Simulation summary

KH2PO3S (space group Cm, No. 8), +0.5% equibiaxial strain in (010) / LDA / effective mass of electrons: 0.44 m_e
scandium gallium aluminum oxide (ScGa2AlO6) (space group R3, No. 146) / GGA-PBE / softest optical mode frequency at q = 0 (negative if unstable): 162.4 cm⁻¹
copper manganese bromide (Cu2MnBr6), 2D sheet / LDA / E_vac − E_CBM: 5.81 eV
gold lead phosphide (Au2PbP2) (space group Cmcm, No. 63), -1.5% equibiaxial strain in (010) / GGA-PBE / lattice parameter a: 3.267 Å / b lattice parameter: 11.62 Å / unit-cell parameter c: 11.16 Å / ρ_calc: 10.39 g/cm3 / average nearest-neighbor distance ⟨d_NN⟩: 2.412 Å / minimum first-shell coordination distance d_min of P: 2.213 Å [lab value: Au2PbP2 (Cmcm): a = 3.236, b = 11.371, c = 11.218 Å (X-ray diffraction, on the paper's own axes)]
Al2ScInN4 (space group P2/m), +2.4% uniaxial strain along [001] / SCAN / volume per atom: 10.2 Å³/atom
mercury zinc telluride (HgZnTe2) (space group R3m, No. 160), +3.6% equibiaxial strain in (11-20) / Stillinger-Weber (force field) / strain energy E_s: 17.59 meV per atom / avg. in-plane stress (+ = tension): 2.422 GPa
HGaO2 (space group Pa-3, No. 205) / GGA-PBE / ρ_calc: 5.490 g/cm3 / average nearest-neighbor distance ⟨d_NN⟩: 1.412 Å / lattice parameter a: 4.990 Å / minimum distance from Ga to any other atom: 2.052 Å [lab value: HGaO2 (phase not stated): density 5.23 g/cm³ (orthorhombic)]
titanium molybdenum telluride (TiMoTe4) (space group C2/m, No. 12), uniaxial strain ε = +2% along [010] / rev-vdW-DF2 / DOS within ~0.4 eV of E_F: 0.731 states/eV per atom / strain energy E_s: 2.813 meV per atom / uniaxial normal stress (compression negative): 1.672 GPa
Pb2SSe (space group Amm2, No. 38) / rev-vdW-DF2 / calculated direct band gap: 0.888 eV [lab value: PbS0.5Se0.5 (alloy, Fm-3m): band gap 0.33 eV (300 K)]
titanium tantalum carbide (TiTaC2) (space group P4/mmm, No. 123) / optB86b-vdW / formation energy per atom: -0.89 eV per atom
cubic perovskite lead metastannate / GGA-PBE / G_Hill: 79.68 GPa / modulus of elasticity (Hill average): 202.0 GPa / single-crystal elastic constant C11: 260.8 GPa / single-crystal elastic constant C12: 87.15 GPa / single-crystal elastic constant C44: 75.25 GPa
InAlN2 (space group P3m1) / GGA-PBEsol / ρ_calc: 5.463 g/cm3 / average nearest-neighbor distance ⟨d_NN⟩: 1.953 Å / lattice parameter a: 3.307 Å / unit-cell parameter c: 5.449 Å / mean Al-site bond distance (CN = 4): 1.956 Å
tin zirconium sulfide (SnZrS2) (space group R-3m, No. 166), P = 2 GPa / LDA / DOS within ~0.2 eV of E_F: 0.540 states/eV per atom / mean Fermi velocity ⟨v_F⟩: 5.669 10⁵ m/s
wurtzite cadmium sulphide, uniaxial strain ε = -1.6% along [11-20] / GLLB-SC / calculated VBM–CBM gap: 2.40 eV [lab value: unstrained CdS (P63mc): band gap 2.42 eV (bulk)]
rock-salt cadmium telluride (space group Fm-3m, No. 225) / PBEsol+SOC / DOS within ~0.2 eV of E_F: 0.451 states/eV per atom / mean Fermi velocity ⟨v_F⟩: 5.468 10⁵ m/s
zinc cobalt oxide (ZnCo4O7) (space group C2/c, No. 15) / PBE+U / volume per atom: 12.5 Å³/atom
AgCrSSe (space group R3m, No. 160) / GGA-PBEsol / largest on-site spin moment: 2.713 Bohr magnetons
L12 NiPt3 / rev-vdW-DF2 / DOS within ~0.2 eV of E_F: 1.644 states/eV per atom / mean Fermi velocity ⟨v_F⟩: 3.032 10⁵ m/s / spin polarization P close to the Fermi level: -39.54 % / G_Hill: 87.07 GPa / modulus of elasticity (Hill average): 234.0 GPa / single-crystal elastic constant C11: 333.5 GPa
lithium metaplumbate (space group Cmc21, No. 36) / GGA-PBEsol / volume per atom: 12.5 Å³/atom
titanium tin selenide (TiSnSe4) (space group P2/m, No. 10) / HSE / calculated VBM–CBM gap: 0.00 eV
matlockite (PbFCl) / GGA-PBE / effective mass of electrons: 0.46 m_e
niobium titanium silicide (NbTiSi4) (space group F222, No. 22), P = 2.5 GPa / SCAN / DOS within ~0.2 eV of E_F: 0.241 states/eV per atom
iron cobalt boride (FeCo3B4) (space group Pm, No. 6) / PET-OMat-S (machine-learned potential) / volume per atom: 7.8 Å³/atom
rubidium strontium iodide (RbSrI3) (space group Pnma, No. 62) / GGA-PBEsol (remark: doubtful) / harmonic mean of the directional hole effective masses: 0.998 m_e
TaNbRu2 (space group P4/mmm), +1.6% biaxial strain in the (001) plane, other dimensions held / GGA-PBEsol / DOS within ~0.2 eV of E_F: 0.919 states/eV per atom / mean Fermi velocity ⟨v_F⟩: 3.660 10⁵ m/s / avg. in-plane stress (+ = tension): 8.364 GPa
MoTeSe (space group R3m, No. 160), (0001) biaxial strain, ε_∥ = +3%, ε_⊥ = 0 / PBE+D3(BJ) / average nearest-neighbor distance ⟨d_NN⟩: 2.617 Å / minimum first-shell coordination distance d_min of Se: 2.563 Å / maximum first-shell bond length around selenium: 2.563 Å
barium strontium hafnium oxide (BaSrHf2O6) (space group I-42m, No. 121), -1% equibiaxial strain in (110) / GGA-PBE / perpendicular strain ε_⊥ along the (110) normal: 0.554 %
copper(II) selenide (space group Fm-3m, No. 225) / GGA-PBE / DOS within ~0.2 eV of E_F: 0.493 states/eV per atom / mean Fermi velocity ⟨v_F⟩: 8.532 10⁵ m/s / G_Hill: 34.34 GPa / modulus of elasticity (Hill average): 91.10 GPa / single-crystal elastic constant C11: 163.1 GPa / single-crystal elastic constant C12: 49.77 GPa
gamma-TiCu (space group P4/nmm) / GGA-PBE / DOS within ~0.2 eV of E_F: 0.599 states/eV per atom / mean Fermi velocity ⟨v_F⟩: 3.938 10⁵ m/s
TaGa3 intermetallic (space group I4/mmm, No. 139), +2% equibiaxial strain in (001) / GGA-PBE / DOS within ~0.2 eV of E_F: 0.232 states/eV per atom / strain energy E_s: 12.11 meV per atom / avg. in-plane stress (+ = tension): 5.084 GPa
sodium ferrate(V) (space group Pmn21, No. 31) / LDA / lattice parameter a: 8.816 Å / b lattice parameter: 4.643 Å / unit-cell parameter c: 4.637 Å / ρ_calc: 3.304 g/cm3 / average nearest-neighbor distance ⟨d_NN⟩: 1.917 Å / minimum first-shell coordination distance d_min of O: 1.687 Å
MnFe2PdNi8 intermetallic (space group P4mm, No. 99) / GGA-PBE / DOS within ~0.4 eV of E_F: 0.848 states/eV per atom / spin polarization P close to the Fermi level: -40.85 % / largest on-site spin moment: 3.247 Bohr magnetons